Computed values

We ran DFT (r2SCAN) on tetragonal TaGaZn2N4 [I-42m, No. 121] and found that its atomic volume is 12.2 Å^3/atom.

When monoclinic HfPbCa2O6 [P2_1/c, No. 14] is calculated with DFT (PBEsol), the atomic volume is 13.0 Å^3/atom.

We ran DFT (r2SCAN) on tetragonal DyB2C [P4_2/mbc, No. 135] and found that its atomic volume is 10.7 Å^3/atom.

As measured, TeO3 (R-3c) has a volume of 11.27 Å³/atom (diffraction). When trigonal TeO3 [P321, No. 150] is calculated with r2SCAN+rVV10, the atomic volume is 11.0 Å^3/atom.